Computed values

Compound	Symmetry	System	Method	Result	measured
tetragonal ruthenia	No. 136	biaxial ε∥ = -1.2%, (001) plane	DFT (r2SCAN)	volume 10 Å3/atom	unstrained RuO2 (P42/mnm): volume 10.45 Å³/atom (diffraction)
orthorhombic CaSrTi2O6	No. 38	biaxial ε∥ = -3%, (001) plane	r2SCAN+D3(BJ)-ATM	energy relative to the unstrained structure 26.60 meV per atom; average in-plane normal stress (+ tensile, − compressive) -12.60 GPa	-
trigonal Hf2ZrS5Se	No. 156	biaxial ε∥ = +1.5%, (0001) plane	PBE+D3(BJ)	me* 0.73 m₀	-
monoclinic GeSi2O6	No. 15	-	GLLB-SC	me* 0.56 m₀	-
MgPb2TeO6	Fm-3m	+0.5% biaxial strain in the (001) plane	HSE06@PBE	theoretical smallest direct gap 3.890 eV	-
monoclinic W2Mo2S3Te5	No. 6	ε_[100] = -1.5%, uniaxial	DFT (LDA)	directional harmonic mean hole mass ⟨1/mh*⟩⁻¹ 2.628 m₀	-
GeO2	P63/mmc	-	MACE-MPA-0 (machine-learned potential)	volume 21 Å3/atom	GeO2 (P42/mnm): volume 9.26 Å³/atom (diffraction)
orthorhombic YScInN3	No. 44	-	AM05	directional harmonic mean hole mass ⟨1/mh*⟩⁻¹ 0.601 m₀	-